Simulation summary

compound; space group; measured; theory; shear modulus [GPa]; Young's modulus [GPa]
Ti3Nb2C3N2; #160; Ti3Nb2C3N2 (alloy, Fm-3m): Young's modulus = 480 GPa (sound velocity); r²SCAN; 209; 506
Pt2VO6; #87; -; r²SCAN+U; 42; 115
GaAl3N4; #156; -; r²SCAN+rVV10; 127; 316
akimotoite (magnesium metasilicate); #148; "shear modulus = 132 GPa (ilmenite structure, 298 K, isotropic average); MgSiO3 (phase not stated): Young's modulus = 90 GPa (ceramic)"; r²SCAN; 134; 332
Y4Co3Ga16; #123; -; r²SCAN; 65; 160
AgGa3; P4/mmm; -; r²SCAN+rVV10; 11.4; 32.6
La3MoO6; #148; -; r²SCAN+U; 39; 105
Bi4(O2)F10; #2; -; r²SCAN+rVV10; 34; 83